DFT results

Crystal, Space group, System, lab value, Theory, Remark, Result
MgHg₂Zn₃Se₆, "P31m, trigonal", -, -, GGA-PBE, -, hole effective mass mh* harmonically averaged over directions 0.223 m0
Ge5C3, P-43m, +2% uniaxial strain along [001], -, GGA-PBEsol, -, strain energy 3.334 meV atom⁻¹; uniaxial tensile stress (negative in compression) 3.899 GPa
antiferrodistortive strontium titanium oxide, -, -, "electron mass 1.5 m_e (single crystal, quantum oscillations)", r2SCAN meta-GGA, -, effective mass of electrons 0.65 m0
Ga₂Al₂GeO₈, "Cm, monoclinic", -, -, GGA-PBEsol, -, ΔHf -2.4 eV per atom
Hf₃TiTe₈, "P2/m, monoclinic", +1.5% equibiaxial strain in (001), -, GGA-PBE, -, D(E) averaged from about 0.4 eV below to about 0.4 eV above EF 0.319 states/eV per atom
GeSb2SeTe3, -, sheet, -, r2SCAN meta-GGA, doubtful, electron affinity χ 4.0 eV
TiSn₂S₆, "P-3m1, trigonal", +2.4% equibiaxial strain in (0001), -, HSE06 hybrid DFT, -, calculated Eg (direct) 1.176 eV
In4SbBi3, Pmma, +4.5% shear strain between [100] and [001], -, PET-OMat-S (machine-learned potential), -, strain energy 3.567 meV atom⁻¹; shear stress 0.777 GPa
Ge₂SbS₂I₃, "Cmcm, orthorhombic", pressure: 1 GPa, -, HSE06@PBE, -, calculated Eg (direct) 1.367 eV
In3Ga4As3Sb4, R3m, -, -, MACE-MPA-0+D3(BJ) (machine-learned potential), -, C44 18.84 GPa
GeTiSSe₃, "P3m1, trigonal", pressure: 3 GPa, -, DFT-LDA, -, D(E) averaged from about 0.2 eV below to about 0.2 eV above EF 0.296 states/eV per atom
Cd₃PbS₃Se, "P3m1, trigonal", -, -, PET-MAD-S 1.6 (machine-learned potential), without LO-TO splitting, ω_max(Γ) 291 cm^-1
Zn₂SnSiO₆, "R3, rhombohedral", +3% equibiaxial strain in (0001), -, HSE06@PBE, -, calculated E_gap 3.4 eV
hcp Ni, P63/mmc, -, Ni (Fm-3m): bulk modulus 190 GPa (adiabatic), EAM (force field), -, bulk elastic modulus 158 GPa
Sc2Cl3Br3, R3, -, -, vdW-DF-cx, -, ΔHf -2.4 eV per atom
GeSSe, -, 2D form, -, PBEsol+SOC, -, calculated E_gap 0.0 eV
InGaAl2Se6, P-3m1, -, -, PBE+D3(BJ), -, D(E) averaged from about 0.2 eV below to about 0.2 eV above EF 0.363 states/eV per atom
CoPdNi₆, "P4/mmm, tetragonal", -, -, PET-OMat-S (machine-learned potential), -, C44 118.5 GPa; polycrystalline Poisson's ratio ν (Hill average) 0.305; polycrystalline P-wave velocity 5.741 km s⁻¹; transverse sound velocity vt of the polycrystalline aggregate 3.038 km s⁻¹; θD from the mean sound velocity 449.2 K
Ca2ZrTeO6, C2/m, -, -, SevenNet-l3i5 (machine-learned potential), -, VRH shear modulus G 61.33 GPa; polycrystalline Young's modulus (Hill) 160.1 GPa; polycrystalline Poisson's ratio ν (Hill average) 0.305; polycrystalline P-wave velocity 6.808 km s⁻¹; transverse sound velocity vt of the polycrystalline aggregate 3.606 km s⁻¹; θD from the mean sound velocity 499.0 K
Cs₂ClBr, "P4/mmm, tetragonal", +1.2% equibiaxial strain in (001), -, HSE06 hybrid DFT, -, calculated Eg (direct) 5.852 eV
BaSrHf₂O₆, "P4₂/mcm, tetragonal", -, -, GGA-PBE, -, ΔHf -3.3 eV per atom
PtNi₆, "R-3m, rhombohedral", ISPIN = 1, -, optB88-vdW, doubtful, D(E) averaged from about 0.4 eV below to about 0.4 eV above EF 2.095 states/eV per atom
Ti₄VCN₄, "R3m, rhombohedral", -, -, MACE-MPA-0 (machine-learned potential), -, VRH shear modulus G 157.7 GPa; polycrystalline Young's modulus (Hill) 390.6 GPa; C11 441.7 GPa; C12 131.4 GPa; C13 163.7 GPa; C33 442.6 GPa
ScGaAl2N4, P3m1, -, -, PET-OMat-S (machine-learned potential), -, ΔHf -1.2 eV per atom
cubic tricesium antimonide, -, +2.4% axial strain in the [110] direction, -, PET-OMAD-S (machine-learned potential), -, strain energy -0.951 meV atom⁻¹; uniaxial tensile stress (negative in compression) 0.168 GPa
Mg₅Zn₃S₄Se₄, "Cm, monoclinic", -, -, r2SCAN meta-GGA, -, effective mass of electrons 0.22 m0
wurtzite ZnO, P63mc, -, formation enthalpy -1.8 eV/atom (298 K), DFT-LDA, -, ΔHf -1.6 eV per atom
vanadium digermanide, "Pnma, orthorhombic", -, -, GGA-PBE, -, D(E) averaged from about 0.4 eV below to about 0.4 eV above EF 0.716 states/eV per atom
Ga₄Sb₃As, "P-43m, cubic", -, -, GGA-PBEsol, doubtful, D(E) averaged from about 0.2 eV below to about 0.2 eV above EF 0.023 states/eV per atom
LaRu₂P₂, "I4/mmm, tetragonal", +1.2% equibiaxial strain in (110), -, GGA-PBE, -, volume 18 Å^3/atom
Zr₃WMo₂N₆, "P3m1, trigonal", pressure: 5 GPa, -, r2SCAN meta-GGA, -, a 2.978 Å; cell parameter along the c axis 17.20 Å; ρ_calc 9.219 g/cm³; mean nearest-neighbour (NN) spacing 2.220 Å; shortest Mo–neighbor distance in the first coordination shell 2.180 Å; longest Mo–X distance (X = first-shell neighbor) 2.230 Å
YInN₂, "P4/nmm, tetragonal", -, -, GGA-PBE, -, ΔHf -0.7 eV per atom